Calculations on I substituting for S in chalcopyrite CuGaS2 (space group I-42d) (1 in 16) with SCAN+rVV10 yield a theoretical largest gap near E_F of 0.781 eV and a theoretical E_LUMO − E_HOMO of 0.000 eV. In the lab, undoped CuGaS2 (chalcopyrite, I-42d) shows a band gap of 2.43 eV (direct).

Calculations on neutral antisite zirconium on the hafnium sublattice (ZrHf) (site 3 of 3) in ordered Hf₀.₇₅Zr₀.₂₅O₂ (space group Pm) (48-atom cell) with DD-PBE0 yield a theoretical largest gap near E_F of 4.919 eV and a theoretical E_LUMO − E_HOMO of 4.919 eV.

Calculations on germanium at the gallium position (GeGa) (site 2 of 7) in ordered In₀.₁₂₅Ga₀.₈₇₅As (space group Pm) (1 in 14) with HSE06 hybrid DFT yield a theoretical largest gap near E_F of 0.295 eV and a theoretical E_LUMO − E_HOMO of 0.000 eV.

With r²SCAN+rVV10, we obtain for ordered In₀.₇₅Ga₀.₂₅P (space group I2₁2₁2₁) a theoretical largest gap near E_F of 1.290 eV and a theoretical E_LUMO − E_HOMO of 1.290 eV. In experiments on In0.75Ga0.25P (P63mc), the band gap is 1.6 eV (nanostructure, 10 K, photoluminescence assigned to band-to-band emission).

Calculations on a neutral Zn interstitial in Zn3Al2Zr3N8 (space group Cm) (32-atom cell) with DFT-LDA yield a theoretical largest gap near E_F of 0.929 eV and a theoretical E_LUMO − E_HOMO of 0.398 eV.

With vdW-DF-cx, we obtain for I substituting for Se (site 4 of 6) in CaAsSe3 (space group P1) (1 in 18) (remark: doubtful: the cell, or its vacuum, may be too small for this result) a theoretical largest gap near E_F of 0.233 eV.

With HSE06 hybrid DFT, we obtain for a neutral arsenic vacancy defect (VAs) (next to 4 Al) in ordered Ga₀.₆Al₀.₄As₀.₆Sb₀.₄ (space group Imm2) (30-atom cell) a theoretical largest gap near E_F of 0.565 eV and a theoretical E_LUMO − E_HOMO of 0.000 eV.

With r2SCAN meta-GGA, we obtain for Rb4SSe (space group P4/mmm) a theoretical largest gap near E_F of 2.251 eV and a theoretical E_LUMO − E_HOMO of 2.251 eV.

With HSE06 hybrid DFT, we obtain for silicon at the tin position (SiSn) (site 2 of 2) in Sn₂CdBeAs₄ (space group I-4) (1 in 8) a theoretical largest gap near E_F of 0.962 eV and a theoretical E_LUMO − E_HOMO of 0.962 eV.

With r²SCAN+rVV10, we obtain for a neutral niobium vacancy defect (VNb) in half-Heusler CoNbGe (48-atom cell) a theoretical largest gap near E_F of 0.406 eV and a theoretical E_LUMO − E_HOMO of 0.000 eV.

Calculations on the neutral nitrogen self-interstitial (Nᵢ) in Al₄GaB₃N₈ (space group Cm) (48-atom cell) with HSE06 hybrid DFT (remark: doubtful: the cell isn't fully relaxed) yield a theoretical largest gap near E_F of 2.853 eV, a theoretical E_LUMO − E_HOMO of 2.243 eV, a total spin moment m_s of the cell of 1 μ_B and a maximum site-projected spin moment of 0.247 μ_B.

Calculations on palladium at the aluminum position (PdAl) in Rh2O3(II)-type Al₂O₃ (1 in 16) with HISS yield a theoretical largest gap near E_F of 3.488 eV, a theoretical E_LUMO − E_HOMO of 3.488 eV, a total spin moment m_s of the cell of 1 μ_B and a maximum site-projected spin moment of 0.626 μ_B. When undoped Al2O3 (R-3c) is measured, the band gap is 9.0 eV.

Calculations on neutral antisite aluminum on the indium sublattice (AlIn) in ordered In₀.₂₅Al₀.₇₅As (space group P3m1) (32-atom cell) with HSE06 hybrid DFT yield a theoretical largest gap near E_F of 2.016 eV and a theoretical E_LUMO − E_HOMO of 2.016 eV.

Calculations on CuRbO (space group I4/mmm) with HSE06 hybrid DFT yield a theoretical largest gap near E_F of 2.771 eV and a theoretical E_LUMO − E_HOMO of 2.771 eV.

With HSE06 hybrid DFT, we obtain for RuSeTe (space group P213) a theoretical largest gap near E_F of 1.231 eV and a theoretical E_LUMO − E_HOMO of 1.231 eV.

With HSE06+D3(BJ), we obtain for Sb substituting for Se (site 1 of 2) in SeS2 (space group P1) (1 in 12) a theoretical largest gap near E_F of 1.447 eV, a theoretical E_LUMO − E_HOMO of 1.447 eV, a total spin moment m_s of the cell of 1 μ_B and a maximum site-projected spin moment of 0.379 μ_B.